Calculated properties

Task: estimate the BEEF-vdW result for ScCuGa2 in Cmcm.
Answer: ΔE_f -0.44 eV atom⁻¹

Q: What does rVV10 give for 2H-niobium(IV) selenide (remark: doubtful: a label or description may not fit the structure that was computed)?
A: The average volume per atom is 23.0 A^3/atom.
Experimentally, it has a volume of 21.44 Å³/atom (diffraction).

Task: estimate the PBEsol+D3(BJ) result for SrAg3Al2 in P6/mmm.
Answer: electronic density of states near the Fermi level (within about 0.2 eV) 0.477 states/eV per atom

Q: What does PET-MAD-S 1.6 (machine-learned potential) give for Lu6Zn4CdSi in Cmmm?
A: The lowest q = 0 optical phonon frequency ν_opt (minus sign if imaginary) is 48.94 cm^-1.

Q: What does LAK give for CO2 (carbon dioxide) in P42/mnm?
A: The effective mass of electrons is 0.67 m_e.

Q: What does TM give for Pt2Cu3Au3 in Pm (Pm-ordered, unlike-pair fraction 33%)?
A: The electronic density of states near the Fermi level (within about 0.2 eV) is 0.388 states/eV per atom.

Q: What does HSE06+D3 give for C4H6N2S2Sn in Pmmn (pressure: 2 GPa)?
A: The cell length a is 7.425 Å, the cell length b is 9.206 Å, the length of lattice vector c is 5.474 Å, the calculated density is 2.352 g cm⁻³, the average nearest-neighbor distance is 1.244 Å and the shortest S–neighbor distance in the first coordination shell is 1.592 Å.
In experiments on C4H6N2S2Sn (Pmmn), a = 7.769, b = 9.654, c = 5.569 Å (174 K, diffraction, on the paper's own axes).

Q: What does hybrid DFT (HSE06) give for Pb2Sn2HgS5 in Cm?
A: The average volume per atom is 26.0 A^3/atom.

Task: estimate the vdW-DF3-opt1 result for Ba3La6CoCu2 in P-31c.
Answer: calculated band-gap energy 0.00 eV

Q: What does DFT (r2SCAN) give for PtCuPTe2 in Cmc21 ((100)-plane biaxial strain: -1%)?
A: The electronic density of states near the Fermi level (within about 0.2 eV) is 0.189 states/eV per atom, the strain energy E_s is 2.386 meV atom⁻¹ and the average in-plane stress (tensile positive) is -1.722 GPa.

Q: What does rev-vdW-DF2 give for CaSnO2 in Pmmn?
A: The median optical excitation energy is 1.814 eV.

Q: What does DFT (PBEsol) give for AuNi8CuSn2 in P3m1?
A: The ΔE_f is -0.04 eV atom⁻¹.

Q: What does evGW0@r2SCAN give for Pb4Se3Te in R3m?
A: The calculated band-gap energy is 1.15 eV.

Q: What does PET-OMat-S (machine-learned potential) give for Y4PdAu2Zn in R-3m (uniaxial strain ε = -1% along [11-20])?
A: The average volume per atom is 22.8 A^3/atom.

Task: estimate the r2SCAN+D3(BJ) result for COSe in R3m (+1.5% biaxial strain in the (10-10) plane).
Answer: average volume per atom 23.6 A^3/atom

Q: What does DFT-LDA give for BaZn2Si2O7 in Cmcm?
A: The direction-averaged hole mass m_h (harmonic mean) is 2.547 m_e.